First-principles data

| Formula | Symmetry | System | Functional | Result | measured |
|---|---|---|---|---|---|
| cubic yttrium(III) oxide | - | (111) slab | r2SCAN | r2SCAN molecular adsorption energy of H<sub>2</sub> -0.12 eV | - |
| copper(II) telluride | P4/nmm | - | r2SCAN+rVV10 | heat of formation -0.1 eV atom⁻¹ | CuTe (Pmmn): formation enthalpy = -23.19 kJ/mol (powder, 298 K, high-speed emf) |